Calculated properties

Within PET-OMat-S (machine-learned potential), GaAlPBi (#25) is found to have a cell volume per atom of 27 Å³ per atom.
Within PET-MAD-S 1.6 (machine-learned potential), ordered Ta0.5Nb0.5P (#8) is found to have a cell volume per atom of 16 Å³ per atom.
spinel CoNi2O4 (#227) was studied in r²SCAN, where its cell volume per atom equals 10 Å³ per atom.
Within SevenNet-l3i5 (machine-learned potential), TiZrO4 (Pmn21) is found to have a cell volume per atom of 12 Å³ per atom.
ordered Zr0.25Ti0.75Si (#6) (biaxial ε∥ = +1.2%, (100) plane) was studied in PBE, where its cell volume per atom equals 16 Å³ per atom.
Within PBEsol, GaSn4 (#68) is found to have a cell volume per atom of 26 Å³ per atom.
Ga2AlAs3 (#44) (biaxial ε∥ = +1%, (001) plane) was studied in PBEsol, where its cell volume per atom equals 23 Å³ per atom.
Within PET-MAD-S 1.6 (machine-learned potential), Sn2GeSi (R3m) (+2.4% uniaxial strain along [11-20]) is found to have a cell volume per atom of 28 Å³ per atom.
ordered In0.5Ga0.5P0.25As0.5Sb0.25 (#25) (uniaxial strain ε = +1.6% along [001]) was studied in PET-OMat-S (machine-learned potential), where its cell volume per atom equals 27 Å³ per atom.
Within PET-MAD-S 1.6 (machine-learned potential), ordered Ga0.4Al0.6N (#119) (at 6 GPa) is found to have a cell volume per atom of 11 Å³ per atom.
Cu2NiPbS4 (I-4) was studied in SevenNet-0 (machine-learned potential), where its cell volume per atom equals 20 Å³ per atom.
Sr2MgGe2O7 (#113) (uniaxial strain ε = -0.5% along [001]) was studied in PET-MAD-S 1.6 (machine-learned potential), where its cell volume per atom equals 15 Å³ per atom.
Within MACE-MPA-0 (machine-learned potential), ordered Ga0.75Al0.25As0.25Sb0.75 (#156) (biaxial ε∥ = +2%, (10-10) plane) is found to have a cell volume per atom of 29 Å³ per atom.
Within MACE-MPA-0+D3(BJ) (machine-learned potential), Cu2CdSnO4 (#12) (biaxial ε∥ = +1%, (001) plane) is found to have a cell volume per atom of 14 Å³ per atom.
Within PBEsol, LaScAl2O6 (#125) is found to have a cell volume per atom of 10 Å³ per atom.
Within GFN1-xTB (tight binding), InB7P8 (#25) (at 1.5 GPa) (remark: doubtful: it relaxed to a cell whose proportions differ from the given one's by over 8%) is found to have a cell volume per atom of 16 Å³ per atom.
Within vdW-DF, tetragonal AgI (P4/nmm) is found to have a cell volume per atom of 36 Å³ per atom. In experiments on AgI (P6mm), the volume is 34.45 Å³/atom (diffraction).
Within SevenNet-l3i5 (machine-learned potential), FeIrMn2 (#225) (uniaxial strain ε = -0.5% along [001]) is found to have a cell volume per atom of 13 Å³ per atom.
Within PBE, Ag5In3Sb4 (Pmm2) is found to have a cell volume per atom of 25 Å³ per atom.
Within MACE-MPA-0 (machine-learned potential), AsTaO4 (#65) is found to have a cell volume per atom of 13 Å³ per atom.
hcp zinc (#194) (uniaxial strain ε = -1% along [0001]) was studied in PET-OMat-S (machine-learned potential), where its cell volume per atom equals 15 Å³ per atom. Experimentally, unstrained Zn (P63/mmc) has a volume of 15.21 Å³/atom (diffraction).
Within PET-OMAD-S (machine-learned potential), HfPtSi2 (#31) is found to have a cell volume per atom of 15 Å³ per atom.
Within PET-OMat-S (machine-learned potential), Hf2Zr3CN4 (I4mm) (+2% uniaxial strain along [110]) is found to have a cell volume per atom of 12 Å³ per atom.
Within PBEsol, InBNSb (P3m1) (+1.5% biaxial strain in the (11-20) plane) is found to have a cell volume per atom of 17 Å³ per atom.
tetragonal hafnia (biaxial ε∥ = -2%, (110) plane) was studied in MACE-MPA-0 (machine-learned potential), where its cell volume per atom equals 11 Å³ per atom. In the lab, unstrained HfO2 (P21/c) shows a volume of 11.53 Å³/atom (diffraction).
Within LDA, cubic SrTiO3 (Pm-3m) is found to have a cell volume per atom of 11 Å³ per atom. Experimentally, it has a volume of 11.91 Å³/atom (diffraction).
RhCu2Al3 (#42) (at 2.5 GPa) was studied in PBEsol, where its cell volume per atom equals 14 Å³ per atom.
Within PBE, YbNi2SiGe (#107) is found to have a cell volume per atom of 16 Å³ per atom.
Fe7Pt8Ni (#65) (at 8 GPa) was studied in PET-OMat-S (machine-learned potential), where its cell volume per atom equals 13 Å³ per atom.
Within PBE, TiMo (#166) is found to have a cell volume per atom of 16 Å³ per atom.
Ge2Sb2S5 (Cm) was studied in WC, where its cell volume per atom equals 23 Å³ per atom.
Within PBEsol, Li4InVO6 (#8) is found to have a cell volume per atom of 12 Å³ per atom.